1. ordered GaP$_{0.25}$As$_{0.25}$Sb$_{0.5}$ (Cm), biaxially strained by -2% in the (001) plane: GGA-PBE longest distance from P to its first shell of neighbours 2.444 Å, strain normal to the (001) plane 1.374 %
2. ordered Sn$_{0.5}$Si$_{0.5}$O$_2$ (F$\bar{4}$3m): GGA-PBE formation energy -1.81 eV per atom
3. KSrZrNbO$_6$ (P4/nmm), biaxially strained by +1.5% in the (001) plane: r²SCAN lattice constant a 5.860 Å, lattice constant c 8.113 Å, density 4.851 g/cm³, mean distance to the nearest neighbour 2.189 Å, shortest distance from K to its first shell of neighbours 2.894 Å, longest distance from K to its first shell of neighbours 2.932 Å
4. Hg3S2Se (P3m1): GGA-PBEsol formation energy -0.18 eV per atom
5. ScPb2NbO6 (Amm2), +2% biaxial strain in the (100) plane, other dimensions held: HSEsol calculated band gap 3.86 eV; vs experiment: unstrained ScPb2NbO6 (alloy, Pm-3m): band gap = 3.2 eV (optical absorption edge)
6. PtPd$_2$NiSi$_4$ (Pm): AM05 (remark: doubtful: it includes the strain energy of another functional's geometry) formation energy -0.64 eV per atom
7. M'-YTaO4 (P2/c), -3% biaxial strain in the (100) plane: GGA-PBEsol electron effective mass 1.61 electron masses
8. GeTiO$_4$ (P6$_3$): GW (G0W0@PBE) calculated band gap 6.89 eV